Calculated properties

Pb2TiNbO6 (P4/mmm), at 2.5 GPa; rev-vdW-DF2; density of states within about 0.2 eV of the Fermi level: 0.236 states/eV per atom
ordered Si0.5Sn0.5 (Pmma), +0.75% biaxial strain in the (001) plane; RPBE (remark: doubtful); density of states within about 0.2 eV of the Fermi level: 0.056 states/eV per atom
ordered Hf0.2Ti0.8N (I4/m), -4.5% biaxial strain in the (100) plane, other dimensions held; DFT (r2SCAN); density of states within about 0.2 eV of the Fermi level: 0.385 states/eV per atom; energy relative to the unstrained cell: 105.4 meV/atom; mean in-plane stress, positive in tension: -42.07 GPa
ordered Ba0.5Sr0.5PbO3 (P4/mmm); DFT (r2SCAN) (remark: doubtful); density of states within about 0.2 eV of the Fermi level: 0.107 states/eV per atom
NiO, sheet, on the lattice of SnO; DFT (LDA); density of states within about 0.2 eV of the Fermi level: 0.963 states/eV per atom
BaMnPAs (I4/mmm); DFT (PBEsol) (remark: doubtful); density of states within about 0.2 eV of the Fermi level: 0.413 states/eV per atom
Ti3MoN2 (Imm2), -1.5% uniaxial strain along [010]; DFT (r2SCAN); density of states within about 0.2 eV of the Fermi level: 0.631 states/eV per atom
AlCu (Pm-3m), at 8 GPa; DFT (PBE); density of states within about 0.2 eV of the Fermi level: 0.308 states/eV per atom
TiMoN (I4_1md), +1.2% uniaxial strain along [100]; DFT (PBE); density of states within about 0.2 eV of the Fermi level: 0.807 states/eV per atom; energy relative to the unstrained cell: 1.636 meV/atom; uniaxial stress, positive in tension: 3.648 GPa
Nb; DFT (PBE); density of states within about 0.2 eV of the Fermi level: 1.535 states/eV per atom; mean Fermi velocity: 5.535 10⁵ m/s; Drude plasma energy (mean over directions): 9.097 eV; resistivity times mean free path, ρλ (mean over directions): 3.957 10⁻¹⁶ Ω m² [expt.: plasma energy = 7.21 eV (from infrared Drude fit, optical), product of resistivity and mean free path = 3.7 10⁻¹⁶ Ω m² (the empirical constant of Goodman and Kuhn)]
B2 LiAu; DFT (r2SCAN); density of states within about 0.2 eV of the Fermi level: 0.222 states/eV per atom; mean Fermi velocity: 11.78 10⁵ m/s
La2MnAlO6 (R-3); DFT (PBE); density of states within about 0.2 eV of the Fermi level: 0.304 states/eV per atom; spin polarisation near the Fermi level: 100 %; largest spin moment on one atom: 3.571 μB
VMoN2 (P3m1), -1.5% biaxial strain in the (0001) plane; revPBE; density of states within about 0.2 eV of the Fermi level: 0.380 states/eV per atom
LaHg (Pm-3m), on the lattice of LaZn; AM05; density of states within about 0.2 eV of the Fermi level: 1.154 states/eV per atom; mean Fermi velocity: 4.439 10⁵ m/s
TaPtSe4 (P2/m); r2SCAN+D3(BJ); density of states within about 0.2 eV of the Fermi level: 0.509 states/eV per atom
IrPt3Si4 (Pm), +3% shear strain between [001] and [010]; DFT (PBEsol); density of states within about 0.2 eV of the Fermi level: 0.246 states/eV per atom
TiPt2NiSi4 (Pm), +2.4% biaxial strain in the (010) plane, other dimensions held; DFT (PBEsol); density of states within about 0.2 eV of the Fermi level: 0.615 states/eV per atom; energy relative to the unstrained cell: 18.65 meV/atom; mean in-plane stress, positive in tension: 8.025 GPa
rock-salt InAs, +1.6% biaxial strain in the (111) plane; DFT (LDA); density of states within about 0.2 eV of the Fermi level: 0.534 states/eV per atom; mean Fermi velocity: 8.833 10⁵ m/s; energy relative to the unstrained cell: 3.627 meV/atom; mean in-plane stress, positive in tension: 1.569 GPa
Ru2CoNi (R-3m), -2.4% biaxial strain in the (11-20) plane; DFT (PBEsol); density of states within about 0.2 eV of the Fermi level: 1.264 states/eV per atom; mean Fermi velocity: 3.595 10⁵ m/s; spin polarisation near the Fermi level: -1.98 %; largest spin moment on one atom: 0.852 μB; energy relative to the unstrained cell: 26.38 meV/atom; mean in-plane stress, positive in tension: -14.80 GPa
MnCoPd2 (Pmmm); DFT (PBE); density of states within about 0.2 eV of the Fermi level: 0.818 states/eV per atom; mean Fermi velocity: 3.107 10⁵ m/s; spin polarisation near the Fermi level: -61.82 %; largest spin moment on one atom: 3.619 μB
WSnTe4 (P3m1); rev-vdW-DF2; density of states within about 0.2 eV of the Fermi level: 0.579 states/eV per atom
Cr2PBi (P-6m2); DFT (PBE); density of states within about 0.2 eV of the Fermi level: 0.539 states/eV per atom; mean Fermi velocity: 3.563 10⁵ m/s; spin polarisation near the Fermi level: 4.04 %; largest spin moment on one atom: 2.877 μB
TiNbN2 (P4/mmm); DFT (r2SCAN); density of states within about 0.2 eV of the Fermi level: 0.432 states/eV per atom; mean Fermi velocity: 8.168 10⁵ m/s
LaRh2B2C (I4/mmm); DFT (PBE); density of states within about 0.2 eV of the Fermi level: 0.379 states/eV per atom; Drude plasma energy (mean over directions): 4.327 eV; Drude plasma energy (in the basal plane): 4.652 eV; Drude plasma energy (along c): 3.587 eV; resistivity times mean free path, ρλ (mean over directions): 14.25 10⁻¹⁶ Ω m²; resistivity times mean free path, ρλ (in the basal plane): 12.53 10⁻¹⁶ Ω m²